crystal  symmetry  system  functional  remark  result  measured
GeSiS3O  P1  -  PBEsol  -  calculated VBM–CBM gap 2.63 eV  -
CoCdO2  No. 166  -  MACE-MPA-0 (machine-learned potential)  -  lowest zone-center optical phonon frequency (negative if imaginary) 116.2 cm⁻¹  -
ordered Hg0.25Zn0.75S  No. 156  neutral V_{S} (site 6 of 8), 48-atom supercell  PBEsol  -  mean outward relaxation of the nearest neighbours around the defect -0.205 Å; maximum host-atom displacement 0.624 Å  -
ordered Mg0.5Zn0.5Se  No. 166  neutral V_{Zn}, 28-atom supercell  PBE  -  net μ_spin per cell 0.008 μ_B; highest spin moment of any atom 0.000 μ_B  -
HfTe2 (hafnium ditelluride)  No. 164  two-dimensional crystal, N = 3 layers  SCAN  -  electronic density of states near the Fermi level (within about 0.2 eV) 0.236 states/eV per atom  -
MnBi (manganese bismuth)  No. 194  (11-20) face, 8.3 Å thick film  LDA  doubtful  electronic density of states near the Fermi level (within about 0.2 eV) 0.658 states/eV per atom  -
GaIn3Se3S  No. 8  -  SevenNet-l3i5+D3(BJ) (machine-learned potential)  -  lowest zone-center optical phonon frequency (negative if imaginary) 31.47 cm⁻¹  -
ZrGeO4  Cmmm  (010) surface, 13.4 Å film  PBEsol  -  ionization energy 7.39 eV  -
Al5Cu4Fe  No. 12  -  PBEsol  -  minimum nearest-neighbour distance 2.401 Å  -
Sn9Se16Cl2  No. 12  two solute atoms near each other  LDA  doubtful: it includes the strain energy of another functional's geometry  energy of the pair relative to the two isolated defects -0.005 eV  -
AgSiF6  P-1  sheet, 1 layer  vdW-DF-cx  -  work function φ 8.66 eV  -
NbTaLi2O6  No. 5  -  PBEsol  doubtful  directionally averaged hole effective mass (harmonic mean) 1.418 m₀  -
B2 HgLi  -  -  WC  -  electronic density of states near the Fermi level (within about 0.2 eV) 0.300 states/eV per atom; mean carrier speed at the Fermi energy 12.19 10⁵ m/s  -
TiMo3C2N2  P3m1  -  r2SCAN  -  electronic density of states near the Fermi level (within about 0.4 eV) 0.324 states/eV per atom; spin polarisation near the Fermi level -7.14 %; highest spin moment of any atom 0.407 μ_B  -
Cu3Ni2  No. 166  -  PBEsol  -  lattice parameter a 2.481 Å; unit-cell edge length c 30.54 Å  -
tetragonal CuMnAs  P4/nmm  -  PBE  -  lattice parameter a 3.682 Å; unit-cell edge length c 6.420 Å  CuMnAs (P4/nmm): a = 3.82, c = 6.318 Å (film, X-ray diffraction)
K2NiF4-type barium orthostannate  -  (001) face, 6.6 Å thick film  HSE06@PBE  -  calculated VBM–CBM gap 3.74 eV  -
CuMgO2  No. 141  (001) face, 9.1 Å thick film  LDA  -  electronic density of states near the Fermi level (within about 0.2 eV) 0.396 states/eV per atom  -
SnZr3Sr4O12  No. 83  -  rigid-ion Morse (force field)  -  volume per atom 13.9 Å³/atom  -
Ba2N (dibarium nitride)  No. 166  (11-20) face, 5.9 Å thick film  r2SCAN  -  average nearest-neighbor distance 2.480 Å; vertical distance between the film's topmost and bottommost nuclei 4.227 Å; minimum nearest-neighbour distance 2.400 Å  -
WGeSi  No. 107  (110) face, 4.6 Å thick film  PBE  -  work function φ 4.49 eV  -
FeCo  No. 65  (100) face, 8.3 Å thick film  PBEsol  -  work function φ 4.23 eV  -
Ge3C  No. 187  (11-20) face, 3.6 Å thick film  PET-OMat-S (machine-learned potential)  -  specific surface energy 0.19 J/m2  -
FeNi  No. 187  (11-20) face, 6.2 Å thick film  r2SCAN  -  highest spin moment of any atom 3.162 μ_B  -
Li2AgIn  F-43m  Ni substituting for Ag, 1 in 8  PBEsol  -  lattice parameter a 6.441 Å; doped-site bond distance d_avg, averaged over the 8 nearest neighbours 2.677 Å; per-atom volume change ΔV/V0 -2.014 %  -
SnHfSi2O8  P-1  -  PBEsol  -  volume per atom 10.0 Å³/atom  -
CaCO  No. 107  (100) face, 9.0 Å thick film  PBEsol  -  average nearest-neighbor distance 1.645 Å; vertical distance between the film's topmost and bottommost nuclei 7.543 Å; minimum nearest-neighbour distance 1.231 Å  -
NaBiSe2  R3m  (11-20) surface, 9.8 Å film  HSE06@PBE  -  calculated VBM–CBM gap 2.05 eV  -
Al2GaCo2  No. 156  Cu_{Al} (6-fold site), substituted fraction x = 1/12  PBEsol  -  electronic density of states near the Fermi level (within about 0.4 eV) 0.747 states/eV per atom  -
Zn5MgS6  No. 8  neutral V_{S} (site 1 of 6), 36-atom supercell  B3LYP  -  calculated largest spacing between adjacent energy levels near the Fermi level 3.514 eV; calculated energy gap between occupied and unoccupied states 3.514 eV  -
ordered Ta0.5Nb0.5C  No. 166  B_{C}, substituted fraction x = 1/14  PBEsol  -  electronic density of states near the Fermi level (within about 0.4 eV) 0.333 states/eV per atom  -
BN (boron nitride)  No. 187  -  HSE06  -  calculated minimum direct band gap 5.777 eV  BN (hexagonal (h-BN), P63/mmc): smallest direct gap 6.4 eV (film, 300 K, photocurrent spectroscopy)